Within DFT (r2SCAN), Mg5Co2Ti7N14 (No. 12) is found to have a B0 of 216 GPa. Within DFT (r2SCAN), LiIn (No. 221) is found to have an enthalpy of formation of -0.34 eV/atom. The (0001) face of Ca2NiCuAs2 (No. 187) (no spin) was studied in r²SCAN+rVV10, where its surface energy σ equals 1.37 J/m2. Within a search for surface states (r²SCAN+rVV10), Ag2BeSiSe2S2 (No. 5) (remark: a learned potential puts a cut that couldn't be used 0.13 J/m² lower) is found to have a calculated extension of empty surface states into the gap from the conduction band edge of 0.10 eV, a calculated extent of occupied surface states into the band gap of 0.04 eV and a calculated part of the energy gap Eg taken up by surface states of 0.15 eV. MgHg2ZnGa6As6Se4 (No. 6) was studied in r²SCAN+rVV10, where its shear modulus of elasticity equals 31 GPa and its Young modulus equals 81 GPa. Within an estimate of Ce³⁺'s light (r²SCAN+U ΔSCF and a learned potential's force constants), Ba2LaAlO5 (No. 57) is found to have an estimated Ce³⁺ Stokes shift of 0.31 eV and an estimated bandwidth of each component of the Ce³⁺ emission doublet at 300 K of 227 meV. Co2Ni6Be3ZnSi4 (No. 216) was studied in DFT (r2SCAN), where its enthalpy of formation equals -0.44 eV/atom. Bi3InTe6 (No. 160) was studied in hybrid DFT (HSE06), where its calculated direct band gap equals 0.95 eV and its calculated band gap with SOC equals 0.00 eV. Within DFT (r2SCAN), Ca2MgSc2HfO8 (P21/c) is found to have an enthalpy of formation of -3.54 eV/atom. CuAl (No. 221) was studied in DFT (r2SCAN), where its magnetic moment per atom equals 0.00 μB per atom. Within DFT (r2SCAN), the (110) face of Ag3VO4 (No. 121) is found to have a surface energy σ of 0.46 J/m2. Within DFT (r2SCAN), MnNi3Al4 (No. 123) is found to have a shear modulus of elasticity of 80 GPa and a Young modulus of 201 GPa.